DFT results

TlAgTeO3 (Iba2) / r2SCAN+rVV10 / volume 17 Å³ per atom
LaBiO2Te (Cmcm) / r2SCAN+rVV10 / volume 21 Å³ per atom
K3SbTe3 (P2_13) / r2SCAN+rVV10 / volume 39 Å³ per atom; vs measured: volume 40.09 Å³/atom (diffraction)
K2Mg3AgSb3 (P-6) / r2SCAN meta-GGA / volume 28 Å³ per atom
TlHgTaF6 (F-43m) / r2SCAN meta-GGA / volume 24 Å³ per atom
NaSrGaH6 (P-31c) / r2SCAN+rVV10 / volume 13 Å³ per atom
Rb2Pd2TlBi (Pm) / DFT (PBEsol) / volume 32 Å³ per atom
ThAuSi (P-6m2) / r2SCAN meta-GGA / volume 22 Å³ per atom; vs measured: volume 21.81 Å³/atom (diffraction)